## NbMoNi6 in Pmm2, 1 + 1 superlattice
PET-OMat-S (machine-learned potential) results
volume: 12.1 Å³ per atom

## HfTiV2C2N2 in P4/mmm, 1 + 1 superlattice
DFT (PBEsol) results
volume: 9.8 Å³ per atom

## infinite-layer CaFeO2 in P4/mmm
DFT (PBEsol) results
volume: 11.4 Å³ per atom
expt.: volume = 12.69 Å³/atom (diffraction)

## As2SSc2SeZr in Pmmm, (1+1) SL
MACE-MPA-0 (machine-learned potential) results
volume: 22.0 Å³ per atom